ScPtNiCu (space group Pmmm) was studied in HSE03, where its cell volume per atom equals 14 Å3/atom.

Within HSE06 hybrid DFT, IrNi₇ (space group Fm3̄m) is found to have a cell volume per atom of 12 Å3/atom.

Measurements on OsSb2 (Pnnm) find a volume of 21.26 Å³/atom (diffraction). Within DFT (PBEsol), marcasite-type osmium diantimonide is found to have a cell volume per atom of 21 Å3/atom.

Within DFT (PBEsol), YScGaN₃ (space group P3m1) (+1% uniaxial deformation along [11̄00]) is found to have a cell volume per atom of 12 Å3/atom.

Nb2SbAu9 (space group P-3m1) was studied in r2SCAN+D3(BJ)-ATM, where its cell volume per atom equals 18 Å3/atom.

Experiment gives unstrained ZnS (P63mc) a volume of 19.81 Å³/atom (diffraction). Within r2SCAN meta-GGA, wurtzite zinc(II) sulfide (space group P6₃mc) (+2.4% uniaxial deformation along [112̄0]) is found to have a cell volume per atom of 20 Å3/atom.

LiAg2Al3Te6 (space group P31m) was studied in HSE06 hybrid DFT, where its cell volume per atom equals 27 Å3/atom.

Within MACE-MPA-0 (machine-learned potential), MgPb₂Sn₂Se₅ (space group Imm2) is found to have a cell volume per atom of 27 Å3/atom.

Within DFT-LDA, CoNi₂Al₃ (space group P3̄m1) is found to have a cell volume per atom of 11 Å3/atom.

Measurements on VB2 (P6/mmm) find a volume of 7.93 Å³/atom (295 K, diffraction). vanadium diboride (space group R3̄m) was studied in r2SCAN+rVV10, where its cell volume per atom equals 9 Å3/atom.

LaAuSn (space group P63mc) (-2% biaxial strain in the (0001) plane) was studied in OFR2, where its cell volume per atom equals 25 Å3/atom.

Sc₂ZrGaC (space group P4/mmm) was studied in r2SCAN meta-GGA, where its cell volume per atom equals 18 Å3/atom.

CuAgCoBr4 (space group I-4) (+3% uniaxial strain along [110]) was studied in PBE0, where its cell volume per atom equals 30 Å3/atom.

Within PET-OMAD-S (machine-learned potential), NbTaSi₂C₄ (space group P3m1) (-1.6% uniaxial deformation along [112̄0]) is found to have a cell volume per atom of 12 Å3/atom.

Within PET-OMAD-S+D3(BJ) (machine-learned potential), YSc2Al2N5 (space group Cm) is found to have a cell volume per atom of 10 Å3/atom.

Ti₂NiAu (space group P4mm) ((100) in-plane biaxial strain of -1.2%) was studied in DFT (PBEsol), where its cell volume per atom equals 15 Å3/atom.

Within OFR2, LaCu₂InO₄ (space group P3̄m1) ((0001) in-plane biaxial strain of -1.5%) is found to have a cell volume per atom of 16 Å3/atom.

Ca₂Au₂PAs (space group P3m1) (pressure: 4 GPa) was studied in optB86b-vdW, where its cell volume per atom equals 20 Å3/atom.

Within SevenNet-l3i5 (machine-learned potential), ScLa₂ (space group C2/c) is found to have a cell volume per atom of 33 Å3/atom.

TiAlGe (space group P-62m) was studied in r2SCAN meta-GGA, where its cell volume per atom equals 16 Å3/atom.

Within DFT (PBEsol), Rh3PtAl4 (space group P4/mmm) is found to have a cell volume per atom of 13 Å3/atom.

Within BEEF-vdW, MgZn₂O₃ (space group P4̄m2) is found to have a cell volume per atom of 12 Å3/atom.

CsScSSe (space group R3m) was studied in HSE06 hybrid DFT, where its cell volume per atom equals 28 Å3/atom.

Within r2SCAN meta-GGA, CdHgZn₂S₄ (space group R3m) is found to have a cell volume per atom of 23 Å3/atom.